Within N12-SX, a 2D sheet of Ge2SeTe (+0.75% biaxial strain in its plane) (remark: doubtful: it relaxed to a cell whose proportions differ from the given one's by over 8%) is found to have an IP of 4.5 eV. Within DD-r2SCANH, LuAlB2O6 (space group R-3) is found to have a calculated E_g (direct) of 9.472 eV and a median of the optical transition energies of 15.79 eV. Hf5Ru3 (space group P4/mmm) was studied in PBEsol, where its volume per atom equals 18 Å^3/atom. Within HSE06, RuAl2 (space group Cmcm) is found to have a formation enthalpy of -0.8 eV/atom. Within r²SCAN, SrSnF6 (space group R-3m) is found to have a formation enthalpy of -3.3 eV/atom. Within r²SCAN, CoPt5Zn4 (space group P4/mmm) (+0.5% biaxial strain in the (001) plane) is found to have a strain along the (001) plane normal of -0.630 %. AlBiO3 (space group C2/m) (+2% biaxial strain in the (001) plane, other dimensions held) was studied in HSE06+BSE, where its median of the optical transition energies equals 6.411 eV. Within r²SCAN, Au6Si2O7 (space group C2/m) is found to have a formation enthalpy of -1.0 eV/atom. Within BEEF-vdW, Ag2In4BiSbTe4 (space group C222) is found to have a volume per atom of 37 Å^3/atom. PbAg2GeO4 (space group I222) was studied in r²SCAN, where its electron band mass equals 0.72 m0. ReO3 (rhenium(VI) oxide) (space group P6/mmm) (on the lattice of WO3) was studied in r²SCAN, where its density of states within about 0.2 eV of the Fermi energy equals 0.202 states/eV per atom and its mean Fermi velocity ⟨v_F⟩ equals 7.287 10⁵ m/s. Measurements on unstrained SiC (6H, P63mc) find an electron mass of 0.61 m_e. 6H-carborundum (+5.4% shear strain between [11-20] and [1-100]) was studied in GFN1-xTB (tight binding), where its electron band mass equals 0.60 m0. Y3PdAg2 (space group P4/mmm) was studied in PBEsol+DMFT, where its calculated electronic band gap equals 0.0 eV. Within r²SCAN, ZrTi2MoN4 (space group R3m) (-1.5% biaxial strain in the (0001) plane) is found to have a calculated electronic band gap of 0.0 eV. Within TPSSh, PbGe3SSe3 (space group Cm) is found to have a calculated E_g (direct) of 0.586 eV. PbCd3SeTe3 (space group Pmm2) (+1% biaxial strain in the (001) plane, other dimensions held) was studied in WC, where its electron band mass equals 0.25 m0. Within PBEsol, Tl4CdHgSi2Se8 (space group P-42m) (remark: doubtful) is found to have a k at 589 nm of 0.938. Within PET-OMat-S (machine-learned potential), TaB3 (space group R-3m) is found to have a frequency of the lowest Γ-point optical mode (negative values denote imaginary frequencies) of 110.6 cm⁻¹. Within r²SCAN, CdI2-type silicon(IV) sulfide (space group P-3m1) (+2.25% shear strain between [0001] and [11-20]) is found to have a calculated electronic band gap of 1.7 eV. Within r²SCAN, Ba3Ni2O6 (space group I4/mmm) is found to have a volume per atom of 15 Å^3/atom. Within rev-vdW-DF2, Si2Te3 (silicon sesquitelluride) (space group P-31m) is found to have a frequency of the lowest Γ-point optical mode (negative values denote imaginary frequencies) of 60.72 cm⁻¹. Rb5AgO2S (space group P4/mmm) was studied in DD-r2SCANH, where its calculated electronic band gap equals 3.8 eV. Experimentally, K2O (Fm-3m) has a volume of 22.22 Å³/atom (diffraction). K2O (dipotassium monoxide) (space group R-3m) was studied in HSE06, where its volume per atom equals 26 Å^3/atom. Within PBEsol, CrRu (space group Pm-3m) is found to have a density of states within about 0.2 eV of the Fermi energy of 1.435 states/eV per atom, a mean Fermi velocity ⟨v_F⟩ of 2.966 10⁵ m/s, a spin polarisation near the Fermi level of 67.73 %, a polycrystalline shear modulus in the Voigt-Reuss-Hill approximation of 56.36 GPa, a VRH-averaged elastic modulus E of 157.7 GPa and an elastic constant C11 of 272.3 GPa. In the lab, HgSe (F-43m) at ambient pressure shows a highest zone-centre phonon of 132 cm⁻¹ (far-infrared reflectivity). cinnabar-type mercury(II) selenide (at 1 GPa) was studied in r2SCAN+D3(BJ) (remark: without LO-TO splitting), where its ω_max(Γ) equals 219 cm⁻¹. CrTl (space group Fd-3m) was studied in r²SCAN, where its mass density equals 9.810 g cm⁻³, its average nearest-neighbor distance equals 3.043 Å, its a-axis length equals 7.028 Å and its ⟨d⟩ from the Tl site to its 8 NNs equals 3.043 Å. Measurements on AlAs (F-43m) find a Poisson's ratio of 0.27 and a longitudinal speed of sound of 5.7 km/s (approximate, derived from GaAs/AlAs superlattice line frequencies with elastic model, along growth axis, Raman folded acoustic phonons). Within PBEsol, NiAs-type aluminium arsenide is found to have an elastic constant C13 of 65.08 GPa, an elastic constant C33 of 148.8 GPa, an elastic constant C44 of 33.79 GPa, a ν (Hill average) of 0.317, a longitudinal sound speed in the polycrystalline material of 5.492 km s⁻¹ and a shear sound speed (polycrystalline) of 2.842 km s⁻¹. AgIn2BiSe2 (space group I-4m2) was studied in PET-MAD-S 1.6 (machine-learned potential) (remark: without LO-TO splitting), where its ω_max(Γ) equals 192 cm⁻¹. LiLa2FeO6 (space group R-3) (-1.5% uniaxial strain along [0001]) was studied in HSE06 (remark: not the ground state), where its volume per atom equals 11 Å^3/atom. SrTiH4 (space group R-3m) (at 4 GPa) was studied in PET-MAD-S 1.6 (machine-learned potential), where its frequency of the lowest Γ-point optical mode (negative values denote imaginary frequencies) equals 149.6 cm⁻¹. C2H8AtN (space group C2/m) was studied in PET-MAD-S 1.6+D3(BJ) (machine-learned potential) (remark: doubtful: it relaxed to a cell whose proportions differ from the given one's by over 8%; without LO-TO splitting), where its ω_max(Γ) equals 3197 cm⁻¹. Within HSE06, SrPb2SnTe3S (space group Pm) is found to have a minimum first-shell distance around S of 2.789 Å and a d_max from S to its first coordination shell of 3.092 Å.